Task: estimate the r2SCAN meta-GGA result for TiFeNi₄Al₂ [P4/mmm, tetragonal].
Answer: highest magnetic moment on any atom 3.10 μ_B, μ0M 0.00 T, Fermi-level spin polarization magnitude 0.00 % and E(lowest non-FM order) − E(FM) -51 meV per magnetic atom

Q: What does r2SCAN meta-GGA give for GdNiO3 [Pnma] (remark: the magnetic order is undecided)?
A: The highest magnetic moment on any atom is 6.86 μ_B, the μ0M is 1.74 T, the Fermi-level spin polarization magnitude is 100 % and the E(lowest non-FM order) − E(FM) is 1 meV per magnetic atom.
In experiments on it, the saturation moment per atom is 1.5 μB (powder, in a saturating field, 2 K, magnetization to 14 T).

Q: What does r2SCAN meta-GGA give for VWIn [P4/nmm, tetragonal]?
A: The highest magnetic moment on any atom is 1.22 μ_B, the μ0M is 0.00 T, the Fermi-level spin polarization magnitude is 0.00 % and the E(lowest non-FM order) − E(FM) is -4.4 meV per magnetic atom.

Q: What does r2SCAN meta-GGA give for GdCuGe₂₄Si₃₂BP₅ [P1, triclinic] (remark: the magnetic order is undecided)?
A: The highest magnetic moment on any atom is 6.95 μ_B, the μ0M is 0.06 T and the E(lowest non-FM order) − E(FM) is 0.0 meV per magnetic atom.

Task: estimate the r2SCAN meta-GGA result for Sr₁₀AgO₂(PO₄)₆ [P-3, trigonal] (remark: the magnetic order is undecided).
Answer: highest magnetic moment on any atom 0.34 μ_B, μ0M 0.02 T and E(lowest non-FM order) − E(FM) 0.0 meV per magnetic atom

Task: estimate the r2SCAN+U result for BaMn(SO₄)₂ [P321, trigonal] (remark: the magnetic order is undecided).
Answer: highest magnetic moment on any atom 4.30 μ_B, μ0M 0.34 T and E(lowest non-FM order) − E(FM) 0.0 meV per magnetic atom

Task: estimate the r2SCAN+U result for Ga3V5O12 [I212121].
Answer: highest magnetic moment on any atom 1.50 μ_B, μ0M 0.00 T and E(lowest non-FM order) − E(FM) -77 meV per magnetic atom

Q: What does r2SCAN meta-GGA give for NaV₂O₅ [P-1, triclinic]?
A: The highest magnetic moment on any atom is 0.45 μ_B, the μ0M is 0.00 T and the E(lowest non-FM order) − E(FM) is -3.5 meV per magnetic atom.

Task: estimate the r2SCAN meta-GGA result for KV₄S₈ [R3m, rhombohedral] (remark: the magnetic order is undecided).
Answer: highest magnetic moment on any atom 1.26 μ_B, μ0M 0.19 T, Fermi-level spin polarization magnitude 100 % and E(lowest non-FM order) − E(FM) 0.0 meV per magnetic atom

Q: What does r2SCAN meta-GGA give for IrO3 [Im-3]?
A: The highest magnetic moment on any atom is 0.56 μ_B, the μ0M is 0.41 T, the Fermi-level spin polarization magnitude is 4 % and the E(lowest non-FM order) − E(FM) is 23.2 meV per magnetic atom.

Task: estimate the r2SCAN+rVV10 result for Eu₄As₂O [I4/mmm, tetragonal].
Answer: highest magnetic moment on any atom 6.81 μ_B, μ0M 1.86 T, Fermi-level spin polarization magnitude 97 % and E(lowest non-FM order) − E(FM) 11 meV per magnetic atom

Q: What does r2SCAN meta-GGA give for Sc10Nb6C15 [Im-3m]?
A: The highest magnetic moment on any atom is 0.02 μ_B, the μ0M is 0.02 T and the Fermi-level spin polarization magnitude is 16 %.